First-principles data

Within GGA-PBE, CsRbLi4Cl6 (space group C2/m) (biaxially strained by -1% in the (001) plane) is found to have a unit-cell parameter a of 6.833 Å, a unit-cell parameter b of 12.45 Å, a c-axis length of 6.911 Å, a density of 2.630 g/cc, an average nearest-neighbor distance of 2.569 Å and a minimum first-shell distance around Rb of 3.416 Å.

cubic CsSnBr3 (space group Pm-3m) (+2.4% biaxial strain in the (111) plane) was studied in GW (G0W0 from PBE), where its theoretical band gap E_g equals 0.80 eV.

Within GGA-PBEsol, Zr2AlC MAX phase (space group P63/mmc) (+0.5% uniaxial strain along [0001]) is found to have a density of states within about 0.2 eV of the Fermi energy of 0.338 states/eV per atom, an E_strained − E_unstrained of 0.252 meV atom⁻¹ and a σ (uniaxial, tension positive) of 1.044 GPa.

SnPtS4 (space group P3m1) (-2.4% strain along the [11-20] axis, no transverse cell relaxation) was studied in PET-OMat-S+D3(BJ) (machine-learned potential), where its E_strained − E_unstrained equals 5.875 meV atom⁻¹ and its σ (uniaxial, tension positive) equals -3.926 GPa.

SnGeSi2O8 (space group Imm2) (biaxially strained by +2% in the (010) plane) was studied in r²SCAN, where its hole conductivity effective mass (directional harmonic mean) equals 1.362 m₀.

Within GGA-PBEsol, Si9C (space group Imm2) (shear strain of +4.5% between the [001] and [010] directions) is found to have a density of states within about 0.2 eV of the Fermi energy of 0.045 states/eV per atom, an E_strained − E_unstrained of 9.339 meV atom⁻¹ and a σ_shear of 3.752 GPa.

GeBiSbTe4 (space group P2/m) (biaxially strained by +1% in the (100) plane) was studied in PET-OMat-S (machine-learned potential), where its atomic volume equals 31.2 Å³/atom.

A sheet of PbHfNP (+3% biaxial strain in its plane) was studied in GGA-PBE, where its theoretical band gap E_g equals 0.00 eV.

Within GGA-PBE, Li4AgF5 (space group C2/m) ((001) plane strained biaxially by +1.5%, remaining dimensions unchanged) is found to have a m_e* of 1.01 m₀.

RuCoIr (space group I4mm) was studied in r²SCAN (remark: doubtful), where its net magnetic moment μ equals 0.58 μ_B/atom.

Within r²SCAN, TaV2MoO6 (space group R3) (under uniaxial strain of +1% in the [0001] direction) (remark: doubtful) is found to have a density of states within about 0.2 eV of the Fermi energy of 0.405 states/eV per atom, an electron spin polarization in an energy window around E_F of 99.34 % and a largest on-site spin moment of 1.795 μ_B.

Within DFT-LDA, ZrMoO5 (space group Pm) is found to have an atomic volume of 13.1 Å³/atom.

Within GGA-PBE, InGa2AlO6 (space group Cm) is found to have a compression modulus of 136 GPa.

CoSbS (space group P2_13) (under uniaxial strain of -1% in the [001] direction) was studied in PBE0 (remark: doubtful: the step to a band edge, which was taken from another method's bands, may not hold here), where its theoretical band gap E_g equals 2.22 eV. As measured, unstrained CoSbS (Pbca) has a band gap of 0.69 eV (polycrystal, Arrhenius slope of the intrinsic resistivity above 700 K).

α-Ta (biaxially strained by +0.5% in the (001) plane) was studied in PET-OMAD-S (machine-learned potential), where its E_strained − E_unstrained equals 0.306 meV atom⁻¹ and its mean in-plane stress σ_∥ (positive = tensile) equals 0.546 GPa.

Within MACE-MPA-0 (machine-learned potential), NiSi2 (space group Fm-3m) (+1.2% uniaxial strain along [001]) is found to have an E_strained − E_unstrained of 0.702 meV atom⁻¹ and a σ (uniaxial, tension positive) of 1.389 GPa.

Within PET-MAD-S 1.6+D3(BJ) (machine-learned potential), TaSbO5 (space group Pm) (remark: without LO-TO splitting) is found to have a highest-frequency Γ mode without LO–TO splitting of 894 cm-1.

Sb2STe2 (space group R3m) was studied in PBE+D3(BJ), where its lowest q = 0 optical phonon frequency ν_opt (minus sign if imaginary) equals 51.92 cm-1.

tetragonal perovskite BaTiO3 (under uniaxial strain of -4.5% in the [001] direction) was studied in GLLB-SC (remark: doubtful), where its hole conductivity effective mass (directional harmonic mean) equals 1.775 m₀.

TaVSe5 (space group I4mm) was studied in GGA-PBE, where its density of states within about 0.2 eV of the Fermi energy equals 0.669 states/eV per atom.

Within PET-MAD-S 1.6+D3(BJ) (machine-learned potential), MgTe (space group Fm-3m) (started as P3221) is found to have a compression modulus of 47 GPa.

Within GGA-PBE, ordered Ge1.5Si1.5N4 (space group P-6) (biaxially strained by -2.25% in the (0001) plane) is found to have a hole conductivity effective mass (directional harmonic mean) of 1.274 m₀.

Within PET-OMat-S (machine-learned potential), NbCo4Ni3Si4 (space group Pm) is found to have a polycrystalline shear modulus in the Voigt-Reuss-Hill approximation of 59.76 GPa and a polycrystalline Young's modulus (Hill) of 162.3 GPa.

Within DFT-LDA, ordered PbI0.25Cl1.75 (space group Pm) is found to have a compression modulus of 34 GPa.